Task: estimate the LDA result for MgCd2Zn3O6 (space group P31m).
Answer: electron band mass 0.12 m_0

Q: What does PBE give for a neutral Fe vacancy defect in epsilon-iron monosilicide (space group P213, No. 198) (Si-rich case, periodic cell with 32 atoms)?
A: The defect formation enthalpy ΔHf is 0.22 eV.

Q: What does PBE give for the (001) surface of ZnS2 (space group Pa-3) (12.0 Å film)?
A: The ionization potential (IP) is 5.17 eV.

Q: What does r2SCAN give for the (100) surface of CoPtGeSi (space group P21) (4.8 Å film)?
A: The DOS within ~0.2 eV of EF is 0.837 states/eV per atom.

Q: What does PBEsol give for the (11-20) 15R-zinc sulphide surface (space group R3m, No. 160) (3.8 Å thick layer)?
A: The computed minimum direct energy gap is 2.976 eV.
Experimentally, bulk ZnS (F-43m) has a band gap of 3.7 eV (295 K, optical transmission).

Q: What does LDA give for a Ta-for-Nb substitution in NbSiC2 (space group P63mc, No. 186) (sublattice concentration 1/8)?
A: The DOS within ~0.4 eV of EF is 0.390 states/eV per atom.

Q: What does HSE06@PBE give for the (11-20) ordered Ba0.5Sr0.5F2 surface (space group R-3m, No. 166) (6.5 Å thick layer)?
A: The E_vac − E_CBM is 0.80 eV.

Task: estimate the PBEsol result for perovskite potassium nickel trifluoride (space group Pm-3m, No. 221).
Answer: largest local magnetic moment (spin contribution) 1.735 Bohr magnetons
In the lab, it shows an ordered moment of 2.2 μB (cubic, for Ni, 4.2 K).

Q: What does PBE give for a neutral Mg vacancy defect in MgCdSn2O6 (space group R3, No. 146) (cell size N_atoms = 40)?
A: The mean outward NN displacement Δr around the defect is 0.133 Å and the largest displacement of a host atom is 0.163 Å.

Task: estimate the PBE result for NbTaC (space group P3m1, No. 156).
Answer: atomic volume 14.1 A^3/atom

Task: estimate the HSE06 result for a neutral Ge-on-Si antisite (site 1 of 7) in GeSi7 (space group C2/m) (32-atom cell).
Answer: computed maximum bandgap in the neighbourhood of the Fermi energy 1.210 eV and computed gap between the highest occupied and lowest unoccupied levels 1.210 eV

Task: estimate the PBEsol result for the (11-20) Nb2AlC MAX phase surface (space group P63/mmc, No. 194) (6.2 Å thick layer) (remark: doubtful: it includes the strain energy of another functional's geometry).
Answer: surface energy 2.94 J/m2

Task: estimate the HSE06 result for a neutral Bi-on-Te antisite in BiTeCl (bismuth telluride chloride) (space group P63mc, No. 186) (24-atom supercell, -1% in-plane biaxial strain, (0001)-oriented in the ordered crystal's frame) (remark: doubtful).
Answer: net spin magnetisation per cell 0.008 Bohr magnetons and largest local magnetic moment (spin contribution) 0.003 Bohr magnetons

Q: What does MS2 give for rock-salt GeS (space group Fm-3m)?
A: The computed band gap is 0.00 eV.
In the lab, GeS (Pnma) shows a band gap of 1.59 eV (single crystal, room-temperature absorption).

Task: estimate the PBEsol result for the (100) surface of Sc3In2N5 (space group C2/m) (18.6 Å film).
Answer: computed band gap 0.27 eV

Task: estimate the PBEsol result for GaAl5P6 (space group Pm, No. 6).
Answer: computed maximum bandgap in the neighbourhood of the Fermi energy 1.445 eV and computed gap between the highest occupied and lowest unoccupied levels 1.445 eV

Q: What does PBEsol give for a (11-20) film of SrAlGe (about 11 Å thick (on the ordered crystal's own axes), with Cu for the outermost Al)?
A: The mean nearest-neighbor separation is 2.650 Å, the geometric thickness (center to center of the outermost atoms) is 8.859 Å and the nearest-neighbor distance between a substituted site and the rest of the film is 2.325 Å.

Q: What does PBE give for an In-for-Zn substitution in cubic zinc telluride (sublattice concentration 1/16)?
A: The substitutional energy is 1.18 eV.

Task: estimate the r2SCAN result for the (010) HfMoAs2 surface (space group Imm2, No. 44) (3.5 Å thick layer).
Answer: E_vac − E_CBM 5.13 eV

Task: estimate the PBEsol result for a neutral S interstitial in Cd6ZnS7 (space group P1) (28-atom cell).
Answer: largest displacement of a host atom 1.119 Å

Q: What does WC give for the (010) surface of SnGeSTe (space group Cm) (4.2 Å film) (remark: doubtful: it includes the strain energy of another functional's geometry)?
A: The surface energy is 0.27 J/m2.

Task: estimate the PET-OMAD-S (machine-learned potential) result for the (010) surface of PbTe (space group P63/mmc) (11.6 Å film).
Answer: surface energy 0.31 J/m2

Q: What does rVV10 give for an ultrathin sheet of Bi4Sb2Te9 (space group C2/m, No. 12) (1L)?
A: The cleaving energy is 0.41 J/m2.

Task: estimate the PBE result for the (11-20) surface of HfLiGa (space group P-6m2) (6.6 Å film).
Answer: surface energy 1.38 J/m2